Simulation summary

compound, symmetry, case, method, remark, result, lab value
rhombohedral CGeSi2(11-20) slab, R3m, t_film = 8.5 Å, PBE+D3(BJ), doubtful: it includes the strain energy of another functional's geometry, surface energy 0.64 J/m^2, -
rhombohedral lithium gadolinium selenide LiGdSe2(11-20) slab, R-3m, t_film = 4.1 Å, PBEsol, -, magnetic moment per atom 1.75 μ_B/atom, -
monoclinic Ge3Si5Ti4, C2, "Al replacing Ge (AlGe) (site 2 of 3), substitution level 1/9", LDA, doubtful: it includes the strain energy of another functional's geometry, substitution energy 0.11 eV, -
trigonal AsGa3P2, P3m1, "Sn replacing Ga (SnGa) (next to 4 P), substitution level 1/12", MACE-MPA-0 (machine-learned potential), -, substitution energy 1.06 eV, -
Sc2GaAlO6, R3, "Zr substituting for Sc (site 2 of 2), 1 in 8", PBE0, "doubtful: the moment doesn't fit the electron count, so bands are partly filled on this k-mesh", theoretical largest Eg near the Fermi energy 5.988 eV; theoretical energy separation between the highest filled and lowest empty states 0.000 eV; net magnetic moment of the simulation cell (spin only) 0.750 Bohr magnetons; highest spin moment of any atom 0.250 Bohr magnetons, -
cubic Mn(001) slab, Fm-3m, t_film = 3.5 Å, PBEsol, doubtful, density of states within about 0.2 eV of the Fermi energy 1.662 states/eV per atom, -
monoclinic Ir-Al compound Ir2Al9(001) slab, P2_1/c, t_film = 13.1 Å, PET-OMat-S (machine-learned potential), -, surface energy 1.61 J/m^2, -
In4As3Sb, P-43m, -, LDA, -, B0 56 GPa, -
monoclinic NiPS3, C2/m, "neutral missing S atom (VS) (site 1 of 2), 30 atoms/cell", rev-vdW-DF2, doubtful, net magnetic moment of the simulation cell (spin only) 0.129 Bohr magnetons; highest spin moment of any atom 0.999 Bohr magnetons, -
tiemannite (HgSe), -, -, PET-OMAD-S (machine-learned potential), -, average volume per atom 28.8 Å^3/atom, volume 27.98 Å³/atom (diffraction)
hexagonal O8Pb6Si, P6_3mc, "neutral Si interstitial (Si_i), 30 atoms/cell", HSE06@PBE, doubtful, theoretical largest Eg near the Fermi energy 0.984 eV, -
rhombohedral Al5AsP4(11-20) slab, R3m, t_film = 5.8 Å, LDA, -, surface energy 1.09 J/m^2, -